Simulation summary

| Crystal | Space group | Functional | Remark | Result | experiment |
|---|---|---|---|---|---|
| hexagonal ScPd₆Ge₂ | P-62m | DFT (PBEsol) | - | lowest zone-center optical phonon frequency (negative if imaginary) 49.95 cm-1 | - |
| LuCu5 | P6/mmm | WC | doubtful: it includes the strain energy of another functional's geometry | formation energy from the elements -0.2 eV/atom | LuCu5 (F-43m): formation enthalpy -112.8 kJ/mol, or -0.1948 eV/atom (powder, direct synthesis calorimetry) |